Computed values

Formula; Space group; Case; lab value; Functional; Result
orthorhombic MgAl2Ti3O10; Amm2; -; -; r²SCAN, of the electrons alone, at long wavelengths; "birefringence magnitude 0.111; index of refraction (n) 2.065"
orthorhombic BaZnBr4; Pnna; temperature: 300; -; Boltzmann equation in r²SCAN; "lattice thermal conductivity (κ_xx + κ_yy + κ_zz)/3 at 300 K (r2SCAN, BTE) 0.50 W/m-K; lowest principal lattice thermal conductivity at 300 K from the phonon Boltzmann equation with r2SCAN force constants 0.38 W/m-K; lattice thermal conductivity anisotropy ratio κ_max/κ_min at 300 K (BTE, r2SCAN) 1.60; mean relative phonon linewidth at 300 K (r2SCAN) 4.6 %; relative coherence contribution to the lattice thermal conductivity at 300 K (r2SCAN) 30 %"
rhombohedral SrGa2P2; R-3m; -; -; hybrid DFT (HSE06); computed lowest direct bandgap 0.96 eV
hexagonal TlSbO3; P6_322; -; volume 17.40 Å³/atom (diffraction); r²SCAN+rVV10; average volume per atom 17.2 Å³/atom